Computed values

Within r2SCAN meta-GGA, Ca2SiO4 (P21/c) (at 600 K) is found to have a median free path ℓ of the phonons that carry heat of 10 nm, a median heat-carrier speed of 3.5 km/s and a median τ<sub>ph</sub> (heat carriers) of 2.4 ps.

monoclinic NaSr<sub>2</sub>IO<sub>6</sub> (No. 14) (at 600 K) was studied in r2SCAN meta-GGA, where its lattice component of thermal conductivity (κ<sub>l</sub>) equals 1.1 W/(m K), its isotopically pure lattice thermal conductivity equals 1.1 W/(m K), its lattice thermal conductivity at a grain size of 100 nm equals 1.0 W/(m K), its lattice thermal diffusivity equals 0.40 mm²/s, its heat capacity at constant volume (C<sub>v</sub>) equals 2.84 MJ/(m³ K) and its heat-capacity-weighted anharmonic phonon linewidth as a percentage of frequency equals 6.7.

Within HSE06+SOC, conduction electrons in monoclinic Cd<sub>2</sub>UO<sub>5</sub> (No. 15) (remark: The electrons are so heavy that they may hop rather than move in bands, which the calculation assumes) is found to have a peak thermoelectric power factor per relaxation time at 300 K of 2.8 ×10¹⁰ W/(m K² s), a peak thermoelectric power factor per relaxation time at 600 K of 1.6 ×10¹⁰ W/(m K² s) and a peak thermoelectric power factor per relaxation time at 900 K of 1.3 ×10¹⁰ W/(m K² s).

P-type transport in tetragonal Pb<sub>3</sub>SnTe<sub>4</sub> (No. 123) was studied in r2SCAN+SOC (remark: The undoped crystal's own electrons and holes change the coefficient by 10 μV/K or more up to 10¹⁹ per cm³ at 300 K, up to 10¹⁹ at 600 K and up to 10²⁰ at 900 K, and the second set's often at heavier doping and lower temperature too. Those values, of which some even have their sign reversed, hang on the gap, and on giving electrons and holes the same relaxation time. r2SCAN usually makes a gap too narrow. HSE06 gives these bands a gap of 0.06 eV), where its Seebeck coefficient α for a doping density of 1e+18/cm³ at 600 K equals -3 μV/K, its Seebeck coefficient α for a doping density of 1e+19/cm³ at 600 K equals 73 μV/K, its Seebeck coefficient α for a doping density of 1e+20/cm³ at 600 K equals 173 μV/K and its Seebeck coefficient α for a doping density of 1e+21/cm³ at 600 K equals 72 μV/K.

Within r2SCAN+rVV10 and r2SCAN, Cd2GeSiAs4 (I-4) is found to have a wavenumber of the most intense infrared band of 381 1/cm, an IR intensity of the most intense mode of 520 km/mol, a total infrared intensity of 1515 km/mol and a maximum polar-mode LO frequency ω<sub>LO</sub> of 389 1/cm.

Conduction electrons in tetragonal Cu<sub>2</sub>InGaSe<sub>4</sub> (No. 121) was studied in r2SCAN+SOC (remark: The undoped crystal's own electrons and holes change the coefficient by 10 μV/K or more up to 10¹⁸ per cm³ at 600 K and up to 10¹⁹ at 900 K, and the second set's often at heavier doping and lower temperature too. Those values hang on the gap, and on giving electrons and holes the same relaxation time. r2SCAN usually makes a gap too narrow. HSE06 gives these bands a gap of 0.78 eV), where its Seebeck coefficient α for a doping density of 1e+18/cm³ at 600 K equals -95 μV/K and its Seebeck coefficient α for a doping density of 1e+19/cm³ at 600 K equals -100 μV/K.

triclinic SbPS (No. 1) was studied in r2SCAN+rVV10 and r2SCAN, where its wavenumber of the most intense Raman band equals 272 1/cm, its percentage share of the strongest Raman line in the spectrum's area equals 44, its scattering efficiency of the strongest Raman line equals 43000 ×10⁻⁹ per cm per sr, its Raman scattering efficiency integrated over the whole spectrum equals 98000 ×10⁻⁹ per cm per sr and its average high-frequency dielectric constant ε<sub>∞</sub> equals 9.54.

Ca2V2O7 (C2/m) was studied in r2SCAN meta-GGA, where its phonon free energy at 50 K equals 71 meV/atom, its phonon free energy at 100 K equals 69 meV/atom, its phonon free energy at 200 K equals 59 meV/atom, its phonon free energy at 298 K equals 42 meV/atom, its phonon free energy at 600 K equals -46 meV/atom and its phonon free energy at 1000 K equals -217 meV/atom.

Within r2SCAN and r2SCAN+rVV10, cubic Na<sub>3</sub>Sb is found to have a maximum polar-mode LO frequency ω<sub>LO</sub> of 180 1/cm.

Within HSE06+SOC, p-type transport in trigonal GaSiO<sub>3</sub> (No. 162) is found to have a Seebeck coefficient α for a doping density of 1e+18/cm³ at 900 K of 651 μV/K, a Seebeck coefficient α for a doping density of 1e+19/cm³ at 900 K of 454 μV/K, a Seebeck coefficient α for a doping density of 1e+20/cm³ at 900 K of 267 μV/K and a Seebeck coefficient α for a doping density of 1e+21/cm³ at 900 K of 134 μV/K.

monoclinic Ga<sub>2</sub>Se<sub>2</sub>S (No. 9) (at 300 K) was studied in r2SCAN meta-GGA, where its size of cubic forces relative to harmonic forces in per cent for classical thermal motion equals 18, its % of heat-carrying phonon scattering from 4ph processes equals 20 and its coherence contribution to lattice thermal conductivity in percent equals 2.

Within r2SCAN meta-GGA, tetragonal CuGa<sub>3</sub>As<sub>2</sub>Se<sub>2</sub> (No. 115) (at 600 K) is found to have a median free path ℓ of the phonons that carry heat of 67 nm, a median heat-carrier speed of 2.3 km/s and a median τ<sub>ph</sub> (heat carriers) of 26 ps.

RbBiF6 (R-3) was studied in r2SCAN meta-GGA (remark: without LO-TO splitting), where its top zone-centre optical mode equals 553 1/cm.

orthorhombic RbPSe<sub>2</sub>S (No. 71) was studied in r2SCAN+rVV10 (remark: without LO-TO splitting), where its top zone-centre optical mode equals 519 1/cm.

monoclinic Rb<sub>6</sub>IBr<sub>5</sub> (No. 12) was studied in r2SCAN+rVV10 (remark: without LO-TO splitting), where its top zone-centre optical mode equals 108 1/cm.

orthorhombic Mg<sub>2</sub>ZnO<sub>3</sub> (No. 36) (at 600 K) was studied in r2SCAN meta-GGA, where its size of cubic forces relative to harmonic forces in per cent for classical thermal motion equals 27, its % of heat-carrying phonon scattering from 4ph processes equals 10 and its coherence contribution to lattice thermal conductivity in percent equals 3.

trigonal Li<sub>3</sub>LaAs<sub>2</sub> (No. 164) was studied in r2SCAN meta-GGA, where its enthalpy of formation equals -1.18 eV/atom.

Within r2SCAN meta-GGA, monoclinic Zn<sub>2</sub>(BO<sub>3</sub>)(OH) (No. 4) is found to have a computed smallest valence-to-conduction band separation at the same k-point of 3.77 eV. In experiments on it, the band gap is 5.33 eV (powder, 295 K, diffuse reflectance).

Within r2SCAN meta-GGA, orthorhombic TiB (No. 62) is found to have an axial thermal expansivity (1/a)(da/dT) at 300 K of 5.5 ppm/K, a linear thermal expansion coefficient α<sub>b</sub> at 300 K of 5.5 ppm/K and a coefficient of thermal expansion (CTE) in the c direction at 300 K of 6.9 ppm/K. In the lab, it shows a linear thermal expansion coefficient of 8.6 10⁻⁶/K.

Cu2Cr3GeS8 (R-3m) (at 600 K) was studied in r2SCAN meta-GGA, where its size of cubic forces relative to harmonic forces in per cent for classical thermal motion equals 25, its % of heat-carrying phonon scattering from 4ph processes equals 11 and its coherence contribution to lattice thermal conductivity in percent equals 5.

trigonal MgSb<sub>4</sub>Te<sub>7</sub> (No. 164) was studied in r2SCAN and r2SCAN+rVV10, where its ε<sub>inf</sub> equals 27.2, its ionic dielectric constant equals 77.1, its refractive index equals 5.21, its optical birefringence equals 1.261, its reflectivity below the band gap equals 0.460 and its optical polarizability equals 81.8 Å³ per formula unit.

orthorhombic TiGeSi (No. 63) was studied in r2SCAN meta-GGA, where its Ti-projected ⟨ω<sub>ph</sub>⟩ equals 252 1/cm, its Ge-projected ⟨ω<sub>ph</sub>⟩ equals 178 1/cm and its Si-projected ⟨ω<sub>ph</sub>⟩ equals 286 1/cm.

hexagonal Y<sub>3</sub>RhIn<sub>5</sub> (No. 189) was studied in r2SCAN meta-GGA, where its intrinsic resistivity at 300 K equals 27.0 μΩ-cm.

Within r2SCAN meta-GGA, monoclinic SrAlSiN<sub>3</sub> (No. 4) (at 300 K) is found to have a frequency ω at which the normalized cumulative κ<sub>L</sub> reaches 50% of 65 1/cm and a frequency ω at which the normalized cumulative κ<sub>L</sub> reaches 90% of 319 1/cm.

Within r2SCAN meta-GGA, marcasite-type FeP<sub>2</sub> (at 600 K) is found to have an intragrain lattice thermal conductivity along a for a grain size of 100 nm of 23 W/(m K), a phonon thermal conductivity in the b direction inside one 100 nm grain of 25 W/(m K) and a c-axis lattice thermal conductivity of a single 100 nm grain of 29 W/(m K).

Within r2SCAN meta-GGA, monoclinic Ba<sub>2</sub>Yb(BO<sub>3</sub>)<sub>2</sub>Cl (No. 11) (at 600 K) is found to have a frequency ω at which the normalized cumulative κ<sub>L</sub> reaches 50% of 44 1/cm and a frequency ω at which the normalized cumulative κ<sub>L</sub> reaches 90% of 219 1/cm.

inverse spinel NiMn<sub>2</sub>O<sub>4</sub> (No. 74) (at 300 K) was studied in r2SCAN+U, where its frequency ω at which the normalized cumulative κ<sub>L</sub> reaches 50% equals 80 1/cm and its frequency ω at which the normalized cumulative κ<sub>L</sub> reaches 90% equals 232 1/cm.

Within r2SCAN meta-GGA, triclinic Mg<sub>2</sub>V<sub>2</sub>O<sub>7</sub> is found to have an ε<sub>inf</sub> of 3.76, an ionic dielectric constant of 8.06, a refractive index of 1.94, an optical birefringence of 0.155, a reflectivity below the band gap of 0.102 and an optical polarizability of 15.2 Å³ per formula unit.

monoclinic Ba<sub>2</sub>P<sub>2</sub>Se<sub>6</sub> (No. 14) was studied in r2SCAN+rVV10, where its average on-site IFC (Ba) equals 57 N/m, its average on-site IFC (P) equals 308 N/m and its average on-site IFC (Se) equals 115 N/m.

Within DFT (PBEsol), Zr3As (P42/n) is found to have a superconducting pairing gap of 0.14 meV, a relative width of the superconducting gap distribution of 31 %, a λ<sub>L</sub> of 150 nm, a SC coherence length (ξ) of 150 nm, a γ (with electron-phonon mass enhancement) of 13 mJ/(K² mol of formula units) and a DOS at E<sub>F</sub> summed over both spin channels of 0.91 per eV per atom.

Within r2SCAN meta-GGA, CaSnN2 (Pna21) is found to have a spontaneous polarisation of 87.2 μC cm⁻², an upper-bound estimate of the polarization reversal barrier E<sub>b</sub> of 43.5 meV/atom, an upper bound on the polar well depth of 43.5 meV/atom, an intrinsic coercive field E<sub>c</sub> (upper bound) of 17.2 MV/cm and an energy of the nonpolar reference structure relative to the polar phase of 43.5 meV/atom.

Conduction electrons in tetragonal MgHg<sub>2</sub>Cd<sub>2</sub>Te<sub>5</sub> (No. 119) was studied in r2SCAN+SOC (remark: The undoped crystal's own electrons and holes change the coefficient by 10 μV/K or more up to 10¹⁸ per cm³ at 900 K, and the second set's often at heavier doping and lower temperature too. Those values hang on the gap, and on giving electrons and holes the same relaxation time. r2SCAN usually makes a gap too narrow. HSE06 gives these bands a gap of 0.77 eV), where its Seebeck coefficient α for a doping density of 1e+18/cm³ at 900 K equals -240 μV/K, its Seebeck coefficient α for a doping density of 1e+19/cm³ at 900 K equals -152 μV/K and its Seebeck coefficient α for a doping density of 1e+20/cm³ at 900 K equals -57 μV/K.